Simulation summary

PtRuGeSi (space group Pm) by AM05 (remark: doubtful) → mean density of states in a window of roughly ±0.2 eV centred on EF 0.138 states/eV per atom
rhombohedral RuAlSc2O6 (space group #146) by PBE → mean density of states in a window of roughly ±0.2 eV centred on EF 0.516 states/eV per atom, spin polarisation of the electronic states near the Fermi level -98.01 %, maximum local spin moment 0.747 μB
CaF2-type platinum dialuminide by LDA → mean density of states in a window of roughly ±0.2 eV centred on EF 0.389 states/eV per atom, mean Fermi velocity ⟨vF⟩ 9.973 10⁵ m/s
tetragonal Sn2SbTaO6 (space group #123), external pressure of 8 GPa by PBE → mean density of states in a window of roughly ±0.2 eV centred on EF 0.229 states/eV per atom
RuCuAl2 (space group P4/mmm) by PBEsol → mean density of states in a window of roughly ±0.2 eV centred on EF 0.301 states/eV per atom, mean Fermi velocity ⟨vF⟩ 6.573 10⁵ m/s
orthorhombic Mo2WTa2 (space group #69), under biaxial strain of +3% in the (001) plane, other dimensions fixed by PBE → mean density of states in a window of roughly ±0.2 eV centred on EF 0.588 states/eV per atom
tetragonal manganese nickel nitride (space group #123) by PBEsol → mean density of states in a window of roughly ±0.2 eV centred on EF 0.903 states/eV per atom, spin polarisation of the electronic states near the Fermi level 52.90 %, maximum local spin moment 3.247 μB
tetragonal TiLaO2S (space group #123) by PBE → mean density of states in a window of roughly ±0.2 eV centred on EF 0.398 states/eV per atom
fcc cobalt by WC → mean density of states in a window of roughly ±0.2 eV centred on EF 1.127 states/eV per atom, mean Fermi velocity ⟨vF⟩ 3.789 10⁵ m/s, spin polarisation of the electronic states near the Fermi level -73.73 %, maximum local spin moment 1.668 μB; vs experiment: Co (cubic close-packed (fcc), nanocrystalline, Fm-3m): ordered moment = 1.8 μB (film, 21.6 nm, for Co, 300 K, SQUID magnetometry)
trigonal GeSiC (space group #156) by r2SCAN+rVV10 → mean density of states in a window of roughly ±0.2 eV centred on EF 0.158 states/eV per atom
tetragonal MoCrC2 (space group #123) by LAK → mean density of states in a window of roughly ±0.2 eV centred on EF 0.334 states/eV per atom, mean Fermi velocity ⟨vF⟩ 5.106 10⁵ m/s, spin polarisation of the electronic states near the Fermi level -13.94 %, maximum local spin moment 2.439 μB
tetragonal tungsten disilicide, under uniaxial strain of -3.6% in the [001] direction by r2SCAN+SOC → mean density of states in a window of roughly ±0.2 eV centred on EF 0.070 states/eV per atom